{"compound": "ZrTiSi4", "space_group": "F222", "system": "+3% [001] uniaxial strain", "method": "PBEsol", "mean density of states in a window of roughly ±0.2 eV centred on E_F [states/eV per atom]": 0.371, "elastic strain energy [meV/atom]": 15.05, "uniaxial stress (tension positive) [GPa]": 10.05}
{"compound": "FeF2", "space_group": "P42/mnm", "method": "LAK", "mean density of states in a window of roughly ±0.2 eV centred on E_F [states/eV per atom]": 0.408, "electron spin polarization in an energy window around E_F [%]": -100, "largest local spin magnetic moment μ_spin [μ_B]": 3.743, "measured": "ordered moment 4.05 μB (rutile, powder, for Fe, neutron diffraction)"}
{"compound": "CdB2CGe", "space_group": "Ima2", "system": "at 9 GPa", "method": "PBE", "mean density of states in a window of roughly ±0.2 eV centred on E_F [states/eV per atom]": 0.195}
{"compound": "FeNbSe4", "system": "2D sheet", "method": "PBEsol", "mean density of states in a window of roughly ±0.2 eV centred on E_F [states/eV per atom]": 0.262}
{"compound": "Zr2Ti2Si3Ge", "space_group": "Pm", "method": "LDA", "mean density of states in a window of roughly ±0.2 eV centred on E_F [states/eV per atom]": 0.326}
{"compound": "TaMoSe4", "system": "sheet, -1.2% biaxial strain in its plane", "method": "PBE+rVV10L", "mean density of states in a window of roughly ±0.2 eV centred on E_F [states/eV per atom]": 0.629}
{"compound": "PtSn2", "space_group": "I4/mmm", "method": "PBE+D3(BJ)", "mean density of states in a window of roughly ±0.2 eV centred on E_F [states/eV per atom]": 0.531, "mean Fermi speed [10⁵ m/s]": 8.487}
{"compound": "rutile VO2", "space_group": "P42/mnm", "method": "TPSS", "mean density of states in a window of roughly ±0.2 eV centred on E_F [states/eV per atom]": 0.866}